First-principles data

Crystal; Symmetry; Case; Functional; Remark; Result; lab value
C10H8N2; No. 14; +1% uniaxial deformation along [001]; RS-DDH; -; calculated smallest direct gap 5.811 eV; -
Co2Ga3; No. 164; -; MS0; -; electronic density of states near the Fermi level (within about 0.2 eV) 0.820 states/eV per atom; -
Hf2Mo3Fe; No. 166; -; SevenNet-l3i5 (machine-learned potential); -; softest optical mode frequency at q = 0 (negative if unstable) 86.45 cm⁻¹; -
Se; No. 136; -; rev-vdW-DF2; doubtful: the k-mesh, or the interpolation on it, may be too coarse; V/N 25.2 Å^3/atom; Se (P21/c): volume 29.25 Å³/atom (150 K, diffraction)
C16H11N3; P-1; at 2 GPa; HSE06+D3; -; "maximum first-shell bond length around hydrogen 1.083 Å; dilatation ΔV/V -11.61 %"; -
HfFeIr2Co2Ga2; No. 115; -; HSE06; -; calculated bandgap 0.00 eV; -
SiO2; C2/m; -; HSE06; -; calculated smallest direct gap 8.053 eV; SiO2 (P42/mnm): optical gap 8.75 eV (single crystal, 290 K, optical absorption threshold)
ordered Al0.5Ga0.5Se; No. 8; -; LDA; doubtful: it includes the strain energy of another functional's geometry; formation enthalpy -0.62 eV atom⁻¹; -
triclinic CaGe2O5; -; -1.5% (001) biaxial strain; r2SCAN; -; calculated bandgap 3.50 eV; -
SrCu2SiS4; No. 82; -; r2SCAN; -; total energy with respect to the I-42m-ordered phase 135.5 meV per atom; -
AsOF; No. 4; -; HSE06+D3(BJ); -; calculated bandgap 4.85 eV; -
Ta3VN5; No. 8; -; MACE-MPA-0 (machine-learned potential); -; formation enthalpy -1.07 eV atom⁻¹; -
rhombohedral BiFeO3; R3c; +3.6% shear strain between [1-100] and [11-20]; PBEsol; -; calculated bandgap 0.84 eV; -
Nb3WC2N2; P3m1; -; MS-B86bl; -; "spectral reflectance at 589 nm 46.76 %; 589 nm refractive index 4.445; k (589 nm) 1.936; 193 nm refractive index 2.176; k (193 nm) 2.384"; -
Y3ScGa2Se6; No. 8; +1.6% (100) biaxial strain; HISS; -; V/N 24.9 Å^3/atom; -
Cu2Pb2PBi3; No. 5; -; PET-MAD-S 1.6 (machine-learned potential); -; softest optical mode frequency at q = 0 (negative if unstable) 26.15 cm⁻¹; -